First-principles data

Q: What does r2SCAN give for In3Sb (indium antimonide) in Pmm2, no. 25 (biaxially strained by -3.6% in the (100) plane) (remark: doubtful: it relaxed to a cell whose proportions differ from the given one's by over 8%)?
A: The density of states within about 0.2 eV of the Fermi level is 0.437 states/eV per atom, the mean Fermi velocity is 8.206 10⁵ m/s, the energy relative to the unstrained cell is 15.92 meV/atom and the mean in-plane stress, positive in tension is -2.582 GPa.

Q: What does LDA give for γ′-Ni3Al in Pm-3m, no. 221 (remark: doubtful: the smearing may have much effect on the result)?
A: The density of states within about 0.2 eV of the Fermi level is 1.139 states/eV per atom, the mean Fermi velocity is 2.133 10⁵ m/s and the largest spin moment on one atom is 0.003 μB.
Experimentally, Ni3Al (Pm-3m) has an ordered moment of 0.075 μB (cubic Cu3Au type (L1_2), for Ni, magnetisation).

Q: What does WC give for InAlO3 (indium aluminum oxide) in Pm-3m, no. 221?
A: The density of states within about 0.2 eV of the Fermi level is 0.236 states/eV per atom.

Q: What does revPBE give for InVP2I2 in P-6m2, no. 187?
A: The density of states within about 0.2 eV of the Fermi level is 0.457 states/eV per atom.

Task: estimate the AM05 result for TiOF in R-3m (+1% biaxial strain in the (0001) plane).
Answer: density of states within about 0.2 eV of the Fermi level 0.747 states/eV per atom, spin polarisation near the Fermi level 89.55 % and largest spin moment on one atom 0.911 μB

Q: What does LDA give for Fe2Ag4GaSi (iron silver gallium silicide) in R-3m, no. 166?
A: The density of states within about 0.2 eV of the Fermi level is 1.218 states/eV per atom, the spin polarisation near the Fermi level is -76.88 % and the largest spin moment on one atom is 3.018 μB.

Q: What does PBE give for PtPdGe2 in Pmn21 (-1% uniaxial strain along [100])?
A: The density of states within about 0.2 eV of the Fermi level is 0.274 states/eV per atom, the energy relative to the unstrained cell is 0.472 meV/atom and the uniaxial stress, positive in tension is -0.911 GPa.

Q: What does PBE give for Hf3MoN2 in Imm2?
A: The density of states within about 0.2 eV of the Fermi level is 0.513 states/eV per atom.

Q: What does PBEsol give for TiTa2Si6 (titanium tantalum silicide) in C222, no. 21?
A: The density of states within about 0.2 eV of the Fermi level is 0.234 states/eV per atom.

Q: What does LAK give for FeCoPdRh intermetallic in Pmmm, no. 47?
A: The density of states within about 0.2 eV of the Fermi level is 0.552 states/eV per atom, the mean Fermi velocity is 5.095 10⁵ m/s, the spin polarisation near the Fermi level is -46.52 % and the largest spin moment on one atom is 3.295 μB.

Q: What does PBEsol give for Ga3Te2S in P-3m1 (remark: doubtful)?
A: The density of states within about 0.2 eV of the Fermi level is 0.390 states/eV per atom.

Q: What does LAK give for Be2Ir4GaAl intermetallic in R-3m, no. 166 (biaxially strained by +1.6% in the (0001) plane, cell otherwise fixed)?
A: The density of states within about 0.2 eV of the Fermi level is 0.225 states/eV per atom.

Q: What does AM05 give for hexagonal MnFeP?
A: The density of states within about 0.2 eV of the Fermi level is 0.682 states/eV per atom, the spin polarisation near the Fermi level is -73.40 % and the largest spin moment on one atom is 2.728 μB.
Measurements on MnFeP (Pnma) find an ordered moment of 2.6 μB (for Mn).

Task: estimate the rVV10 result for rock-salt ZrN in Fm-3m.
Answer: density of states within about 0.2 eV of the Fermi level 0.350 states/eV per atom and mean Fermi velocity 9.796 10⁵ m/s

Q: What does optB88-vdW give for TiVO4 in Cmmm (+4.5% uniaxial strain along [001], other dimensions held)?
A: The density of states within about 0.2 eV of the Fermi level is 0.648 states/eV per atom, the spin polarisation near the Fermi level is 99.99 % and the largest spin moment on one atom is 0.991 μB.

Task: estimate the PBE result for Ni4GeSi3 in R3, no. 146 (biaxially strained by -0.5% in the (0001) plane).
Answer: density of states within about 0.2 eV of the Fermi level 0.363 states/eV per atom, energy relative to the unstrained cell 0.501 meV/atom and mean in-plane stress, positive in tension -1.197 GPa

Task: estimate the r2SCAN result for CdPbS2 in P4/mmm (at 4 GPa).
Answer: density of states within about 0.2 eV of the Fermi level 0.101 states/eV per atom

Q: What does PBE give for HfZr2CN2 in P3m1 (-3% biaxial strain in the (11-20) plane, other dimensions held)?
A: The density of states within about 0.2 eV of the Fermi level is 0.276 states/eV per atom, the energy relative to the unstrained cell is 44.93 meV/atom and the mean in-plane stress, positive in tension is -20.73 GPa.

Task: estimate the r2SCAN result for NbNiSi4 in R-3m.
Answer: density of states within about 0.2 eV of the Fermi level 0.350 states/eV per atom

Q: What does PBEsol give for TaNb4N5 (tantalum niobium nitride) in Amm2, no. 38 (biaxially strained by +0.75% in the (001) plane)?
A: The density of states within about 0.2 eV of the Fermi level is 0.106 states/eV per atom, the energy relative to the unstrained cell is 2.640 meV/atom and the mean in-plane stress, positive in tension is 5.601 GPa.

Q: What does PBE give for InFeNP in Pmm2, no. 25 (biaxially strained by +3% in the (001) plane)?
A: The density of states within about 0.2 eV of the Fermi level is 0.632 states/eV per atom and the mean Fermi velocity is 3.328 10⁵ m/s.

Q: What does PBE give for PbRuSb2 (lead ruthenium antimonide) in R3m, no. 160 (external pressure of 4 GPa)?
A: The density of states within about 0.2 eV of the Fermi level is 0.726 states/eV per atom and the mean Fermi velocity is 4.538 10⁵ m/s.

Q: What does LDA give for HfZrGa in Ima2?
A: The density of states within about 0.2 eV of the Fermi level is 0.896 states/eV per atom.

Q: What does PBEsol give for Co3Cu3Cd2N2 in P-4m2 (+2.4% biaxial strain in the (001) plane, other dimensions held)?
A: The density of states within about 0.2 eV of the Fermi level is 0.449 states/eV per atom, the spin polarisation near the Fermi level is -30.12 %, the largest spin moment on one atom is 0.931 μB, the energy relative to the unstrained cell is 16.63 meV/atom and the mean in-plane stress, positive in tension is 9.100 GPa.

Task: estimate the WC result for AgAl3 intermetallic in C2/m, no. 12 (initial structure: C2/m).
Answer: density of states within about 0.2 eV of the Fermi level 0.365 states/eV per atom and energy relative to the P-1 structure 0.00 meV/atom

Task: estimate the PBE result for TaAlB4 (tantalum aluminum boride) in Pmmm, no. 47.
Answer: density of states within about 0.2 eV of the Fermi level 0.206 states/eV per atom, shear modulus (Hill average) 138.7 GPa and Young's modulus (Hill average) 350.0 GPa

Q: What does PBEsol give for CuAlOS in R3m, no. 160?
A: The density of states within about 0.2 eV of the Fermi level is 0.119 states/eV per atom.

Q: What does r2SCAN give for NdMn2Si2 (neodymium manganese silicide) in I4/mmm, no. 139 ([001] axis strained by +2%, remaining dimensions unchanged)?
A: The density of states within about 0.2 eV of the Fermi level is 0.619 states/eV per atom, the spin polarisation near the Fermi level is -28.39 % and the largest spin moment on one atom is 2.677 μB.
Experimentally, unstrained NdMn2Si2 (I4/mmm) has an ordered moment of 2.83 μB (for Nd, 1.6 K, neutron diffraction).

Q: What does PW91 give for Ni2VSi (nickel vanadium silicide) in Pmm2, no. 25?
A: The density of states within about 0.2 eV of the Fermi level is 0.748 states/eV per atom and the mean Fermi velocity is 2.598 10⁵ m/s.

Q: What does LAK give for SiGa in I-4m2 (on the lattice of SiSn)?
A: The density of states within about 0.2 eV of the Fermi level is 0.510 states/eV per atom and the mean Fermi velocity is 9.657 10⁵ m/s.

Task: estimate the PBEsol result for PdPtTe2 (palladium platinum telluride) in Pmmm, no. 47 (+3% axial strain in the [001] direction).
Answer: density of states within about 0.2 eV of the Fermi level 0.233 states/eV per atom, mean Fermi velocity 4.477 10⁵ m/s and energy relative to the unstrained cell 4.464 meV/atom

Task: estimate the PBE result for Mo3Sn intermetallic in P63/mmc, no. 194.
Answer: density of states within about 0.2 eV of the Fermi level 0.634 states/eV per atom